DFT results

LiClO4·H2O (P1) by GW (G0W0@r2SCAN) => theoretical E_gap 10.09 eV
monoclinic Na2MnSe3 (C2/m) by r2SCAN+rVV10 => theoretical E_gap 0.61 eV
monoclinic Tl8Bi2O7 (P2) by r2SCAN meta-GGA => magnetic moment per atom 0.00 μ_B/atom
monoclinic Sr2CaWO6 (C2/m) by HSE06 hybrid DFT => theoretical smallest valence-to-conduction band separation at the same k-point 4.58 eV; vs expt.: Sr2CaWO6 (double perovskite, P21/c): band gap 3.51 eV (powder, optical gap quoted from earlier work)
tetragonal CrAsO4 (I4_1md), compare: structure by PBE against the same structure => PBE energy relative to the lower-energy structure reported in the trial -1 meV/atom
cubic CsAg (F-43m) by DFT (PBE) => ΔE_f 0.18 eV per atom
tetragonal CrHF2 (I4_1/amd) by r2SCAN+U => theoretical smallest valence-to-conduction band separation at the same k-point 2.43 eV
tetragonal LuOI (P4/nmm) by vdW-DF-cx => magnetic moment per atom 0.00 μ_B/atom
orthorhombic ordered AuIn0.5Al0.5Se2 (I222) by r2SCAN+rVV10 => magnetic moment per atom 0.00 μ_B/atom
trigonal NaAuSc2O4 (P-3m1) by r2SCAN meta-GGA => cell volume per atom 12.7 Å³/atom
monoclinic Ac2O2Se (P2_1/m) by DFT (PBE) => volumetric mass density 7.61 g/cm^3, energy relative to the most stable decomposition products -109 meV/atom, cohesion energy 6.28 eV per atom
rock salt BaTe by AFQMC on the volume (with the RPA's size correction and r2SCAN+rVV10's curve) => AFQMC atomic volume 43.10 Å³/atom, B_AFQMC 32 GPa; vs expt.: volume 42.62 Å³/atom (diffraction), bulk modulus 29.4 GPa (high-pressure x-ray diffraction)
orthorhombic Mn5FeP3 (Ama2) by DFT (PBE) => volumetric mass density 6.73 g/cm^3, energy relative to the most stable decomposition products 59 meV/atom, cohesion energy 4.35 eV per atom, D(E_F) 0.70 per eV per atom
LiAl(CO3)2 (R-3) by r2SCAN+rVV10 => shear modulus 64 GPa, elastic modulus (E) 157 GPa
orthorhombic Ba2ZnSb2 (Ibam) by r2SCAN+rVV10 => magnetic moment per atom 0.00 μ_B/atom
alpha-PbO2-type SnO2 by DFT (PBE) => cell volume per atom 12.3 Å³/atom; vs expt.: SnO2 (P42/mnm): volume 11.92 Å³/atom (diffraction)
RbAuI3 (C2/m) by HSE06 hybrid DFT => theoretical E_gap 1.17 eV; vs expt.: band gap 1.11 eV (distorted double perovskite, monoclinic, powder absorption spectroscopy)
TaWB2O8 (I-4m2) by r2SCAN meta-GGA => volumetric mass density 8.04 g/cm^3, energy relative to the most stable decomposition products 57 meV/atom, cohesion energy 6.85 eV per atom
trigonal Be3ZrS4 (P3m1) by r2SCAN meta-GGA => incompressibility 104 GPa
monoclinic YMn8Fe4 (Cm) by r2SCAN meta-GGA => ΔE_f 0.03 eV per atom
CeScPSe (R3m) by DFT (PBE) => theoretical E_gap 0.00 eV
monoclinic Cs2CdIBr3 (P2_1/m) by r2SCAN meta-GGA => cell volume per atom 44.2 Å³/atom
Sc4In3Ga (I4/mmm) by DFT (PBE) => cell volume per atom 21.8 Å³/atom
monoclinic KCuAu2S2 (C2/c) by r2SCAN meta-GGA => volumetric mass density 6.09 g/cm^3, cohesion energy 3.45 eV per atom
ZrP2S6 (P42/m) by HSE06 hybrid DFT => theoretical E_gap 2.50 eV
orthorhombic SiHCl3 (Pnma) by r2SCAN+rVV10 => cell volume per atom 23.8 Å³/atom
tetragonal Ba2VSi2O7Br (P4bm) by HSE06 hybrid DFT => cell volume per atom 15.5 Å³/atom
rhombohedral Ca2Pb6Sn11O30 (R-3) by r2SCAN+rVV10 => magnetic moment per atom 0.00 μ_B/atom
orthorhombic K4CuO2I2 (Ibam) by r2SCAN+rVV10 => cell volume per atom 28.7 Å³/atom
trigonal RbVWBr6 (P312) by r2SCAN+U+rVV10 => cell volume per atom 33.6 Å³/atom
triclinic Mg2B2O5 by HSE06 hybrid DFT => theoretical E_gap 7.17 eV
orthorhombic K2PdClF3 (Amm2) by GW (G0W0@HSE06) => theoretical E_gap 5.43 eV